Compound, Space group, System, Functional, Remark, Result, observed
CoBa2O3, #71, -, BEEF-vdW, -, magnetic moment 0.26 μB per atom, -
Ga2TeS, #160, -, HSE06+D3(BJ), -, average electron effective mass 0.17 m_0, -
TaMoSi2, Pmm2, -, LDA, -, E_form -0.31 eV atom⁻¹, -
Cs6B2S5O, #6, -, PBEsol, -, maximum zone-centre vibrational frequency of the computational cell 1286 cm⁻¹; mixing enthalpy with respect to P63/m Cs3BO3 and P63/m Cs3BS3 0.962 meV atom⁻¹; hole effective mass (harmonic mean over directions) 2.855 m_0, -
B2 RuV, #221, [111] axis strained uniaxially by +3%, LAK, -, volume per atom 14.0 Å^3/atom, unstrained RuV (Pm-3m): volume 13.37 Å³/atom (diffraction)
K2H6SiO6, #148, -, r2SCAN, -, static dielectric constant 5.9, -
CdAs2, P43212, -, HSE06, -, calculated smallest valence-to-conduction band gap at the same k-point 1.493 eV, -
ScInAl2N4, Cm, -, HSE06, -, volume per atom 10.2 Å^3/atom, -
SbSO, I4/mmm, -1% uniaxial strain along [110], AM05, -, "density of states within about 0.2 eV of the Fermi energy 0.100 states/eV per atom; total energy per atom referenced to zero strain 0.817 meV atom⁻¹; σ (uniaxial, tension positive) -1.907 GPa", -
HfZnO3, #161, -, HSE06, -, calculated electronic band gap 5.39 eV, -
AlB2-type CaSi2, -, at a pressure of 10 GPa, HSE06, without LO-TO splitting, highest Γ-point phonon frequency 494 cm⁻¹, "CaSi2 (layered Zintl phase, R-3m) at ambient pressure: highest zone-centre phonon 415 cm⁻¹ (powder, Raman spectroscopy)"
SiO2, #182, -, r2SCAN, -, "relative permittivity εr (electronic contribution, averaged over directions) 2.088; zero-frequency electronic refractive index (directional average) 1.445; birefringence n∥ − n⊥ relative to the optic axis 0.004", "SiO2 (amorphous, fused silica): refractive index 1.484 (at 313.2 nm); SiO2 (phase not stated): electronic permittivity 2.3 (from n squared), size of the birefringence 0.009"